With r2SCAN meta-GGA, we obtain for Bi2TeF4 (R-3m) a ΔEf of -1.9 eV/atom.

Calculations on TiNbSbO6 (P21/c) with r2SCAN meta-GGA yield a ΔEf of -2.6 eV/atom.

Calculations on SrPd2Ag3 (Imm2) with r2SCAN meta-GGA yield a ΔEf of -0.3 eV/atom.

With r2SCAN meta-GGA, we obtain for yttrium oxytelluride (I4/mmm) a ΔEf of -3.3 eV/atom.

Calculations on Li7Zn5Ge3 (P3m1) with r2SCAN meta-GGA yield a ΔEf of -0.3 eV/atom.

With DFT (PBEsol), we obtain for ditantalum nitride (P-31m) a ΔEf of -1.1 eV/atom. Experimentally, it has a formation enthalpy of -270.7 kJ/mol (298.15 K, combustion bomb calorimetry).

With r2SCAN meta-GGA, we obtain for KCaPt2P2 (Imm2) a ΔEf of -0.9 eV/atom.

Calculations on V3Sn (Pm-3n) with r2SCAN meta-GGA yield a ΔEf of -0.1 eV/atom. When V3Sn (Pm-3n) is measured, the formation enthalpy is -66.9 kJ/mol (cubic, 298 K).

Calculations on Na2TlBO3 (P21/m) with r2SCAN meta-GGA yield a ΔEf of -1.9 eV/atom.

Calculations on Sc3BC2 (P4/mmm) with r2SCAN meta-GGA yield a ΔEf of -0.6 eV/atom.

With r²SCAN+rVV10, we obtain for GdSbBr6 (R3) a ΔEf of -1.4 eV/atom.

With r2SCAN meta-GGA, we obtain for KNb3Sn2Bi2 (Fmmm) a ΔEf of -0.2 eV/atom.

With r²SCAN+rVV10, we obtain for Li2InSn (P4/mmm) a ΔEf of -0.3 eV/atom.

With r2SCAN meta-GGA, we obtain for KSrP (Pnma) a ΔEf of -0.9 eV/atom.

Calculations on LiTiO(BO3) (P3c1) with r2SCAN meta-GGA yield a ΔEf of -2.7 eV/atom.

Calculations on Co2Ir (Pnma) with DFT (PBE) yield a ΔEf of 0.0 eV/atom.